When Ag$_2$CdIn$_2$S$_5$ (I$\bar{4}$2d) is calculated with DD-r²SCANH with spin-orbit coupling, the computed band-gap energy is 1.84 eV.

We ran DFT-r2SCAN on the (211) surface plane of Zr$_4$PtGa (P4/mcc) and found that its adsorption energy of intact H$_2$O (r²SCAN) is -1.11 eV.

When the (110) surface plane of Sc$_3$Ir$_4$Zn (P4/mmm) is calculated with DFT-r2SCAN, the work function φ is 4.35 eV.

We ran r²SCAN+rVV10 on the point defect V$_{Se}^{×}$ in RbTlHfSe$_3$ (P2$_1$/m) (in the selenium-rich limit) and found that its formation energy E$_f$ is 3.45 eV.

When the (11$\bar{1}$) surface plane of Zr$_8$C$_2$N$_3$ (C2/m) is calculated with DFT-r2SCAN, the γ$_{surf}$ is 2.12 J m⁻².

We ran r²SCAN+rVV10 on CaCo$_2$Si$_3$ (Cmcm) and found that its V/N is 14.1 A^3/atom.

When Sr$_2$Cr$_3$As$_2$O$_2$ (I4/mmm) is calculated with DFT-r2SCAN, the largest atom-resolved magnetic moment is 3.13 μ_B, the spontaneous magnetization is 0.00 T, the absolute DOS spin polarization at E$_F$ is 0.00 % and the energy advantage of parallel spin alignment over the best alternative arrangement is -205 meV per magnetic atom. Experiment gives Sr2Cr3As2O2 (I4/mmm) an ordered moment of 3.34 μB (for Cr, neutron powder diffraction).

We ran DFT-r2SCAN on YAuAl (Pnma) and found that its bulk elastic modulus is 101 GPa.

When half-Heusler TmNiSb is calculated with DFT-r2SCAN (remark: 4f moments left out), the magnetic moment per atom is 0.00 μ_B/atom.

We ran r²SCAN+rVV10 on TaNb$_5$C$_4$ (C2/m) and found that its V/N is 13.0 A^3/atom.

We ran the study of a defect (r²SCAN, against HSE06's band edges) on the point defect Al$_{Si}$ in silicon (Si) and found that its formation energy of the defect with the Fermi level at mid-gap, under growth conditions that favour it is 0.88 eV.

We ran DFT-r2SCAN on La3Cu4Ge4 (Immm) (no spin) and found that its density is 7.33 g/cm3, its E$_{coh}$ is 4.53 eV atom⁻¹ and its D(E$_F$) is 0.273 per eV per atom.

We ran r²SCAN+rVV10 on the point defect V$_{Cu}^{×}$ in CuHgInTe$_3$ (Cm) (in the copper-rich limit) and found that its formation energy E$_f$ is 0.33 eV.

When Sr$_7$Mn$_6$O$_{19}$ (C2/m) is calculated with DFT-HSE06, the computed direct gap E$_g$^dir is 3.80 eV.

When the point defect Lu$_{Ba}$ in Ba$_2$Ti$_3$O$_8$ (C2/m) is calculated with the study of a defect in HSE06 (with r²SCAN's lattice and size correction), the depth of the defect donor level from the conduction band edge (HSE06 hybrid functional) is 0.76 eV and the HSE06 energy separation between the deepest defect level and the nearest band edge is 0.76 eV.

We ran DFT-r2SCAN on the (0001) surface of Hf2Al3C4 (P63/mmc) and found that its r²SCAN adsorption energy of O is -1.861 eV.

We ran DFT-HSE06 on SrGeO$_2$ (Pmmn) and found that its computed direct gap E$_g$^dir is 2.88 eV and its computed band gap with SOC is 2.88 eV.

We ran DFT-r2SCAN on the (301) surface of Zr5Hg3 (I4/mcm) and found that its γ$_{surf}$ is 1.60 J m⁻².

We ran DFT-r2SCAN on the (010) surface plane of Zr$_6$ZnIn$_5$ (Cmmm) and found that its γ$_{surf}$ is 1.32 J m⁻².

We ran DFT-r2SCAN on Lu2MgNi9 (R3m) and found that its mean E$_{vac}$ for a set of vacancies is 1.31 eV.

When SmRh3C (Pm-3m) is calculated with DFT-r2SCAN, the bulk elastic modulus is 208 GPa.

We ran a hybrid's calculation of manganese's light (HSE06 ΔSCF on r²SCAN+U's structure, scaled to measurement) on magnesium scandium sulfide (MgSc$_2$S$_4$) (Fd$\bar{3}$m) and found that its Mn²⁺ emission energy is 2.236 eV.

When GaCrTeO$_6$ (P4$_2$nm) is calculated with DFT-r2SCAN, the largest atom-resolved magnetic moment is 2.40 μ_B, the spontaneous magnetization is 0.00 T and the energy advantage of parallel spin alignment over the best alternative arrangement is -3 meV per magnetic atom.

When AgZnInTe3 (Cm) is calculated with TASK, the computed direct–fundamental bandgap difference (TASK) is 0.00 eV.